In the lab, SiC (P63mc) shows a volume of 10.34 Å³/atom (diffraction). With Vashishta (force field), we obtain for 2H-SiC (P6_3mc) a mean atomic volume of 10.2 Å³/atom.
With r²SCAN, we obtain for ordered Hg0.5Cd0.5Se (Pmc2_1) a mean atomic volume of 29.2 Å³/atom.
Calculations on Cs2KLa3Te6 (C2/m) with r²SCAN yield a mean atomic volume of 42.7 Å³/atom.
With PBEsol, we obtain for CsZnBiF6 (P312) (biaxial ε∥ = -0.5%, (10-10) plane) a mean atomic volume of 20.7 Å³/atom.
With HISS, we obtain for Ta2MoN3 (R32) a mean atomic volume of 10.3 Å³/atom.
With HSE06, we obtain for Ta3Mo3Ge2Si (P-62m) a mean atomic volume of 15.5 Å³/atom.
Calculations on RaMgAsH (P3m1) with PET-MAD-S 1.6 (machine-learned potential) yield a mean atomic volume of 24.6 Å³/atom.
With PBE0+SOC, we obtain for K2MgSiTe4 (I-4) a mean atomic volume of 37.2 Å³/atom.
With SOGGA11, we obtain for Li2NaAuO (P4/mmm) a mean atomic volume of 14.7 Å³/atom.
With r²SCAN, we obtain for Pb2OSe (I-42d) a mean atomic volume of 29.2 Å³/atom.
Calculations on YSc2S3 (P-3m1) with r²SCAN yield a mean atomic volume of 18.8 Å³/atom.
With PET-OMat-S (machine-learned potential), we obtain for Ca8Zn3Ag (P422) a mean atomic volume of 31.1 Å³/atom.
With PBEsol, we obtain for CsLiZnS2 (I-4m2) a mean atomic volume of 22.2 Å³/atom.
Experimentally, unstrained MgTe (P63mc) has a volume of 32.42 Å³/atom (diffraction). With vdW-DF, we obtain for MgTe (R-3m) (+2% uniaxial strain parallel to [11-20]) a mean atomic volume of 36.3 Å³/atom.
With r²SCAN+D3(BJ)-ATM, we obtain for Hf4VS6Se4 (P3m1) a mean atomic volume of 22.8 Å³/atom.
With MACE-MPA-0 (machine-learned potential), we obtain for ZrPt7 (Fm-3m) a mean atomic volume of 16.3 Å³/atom.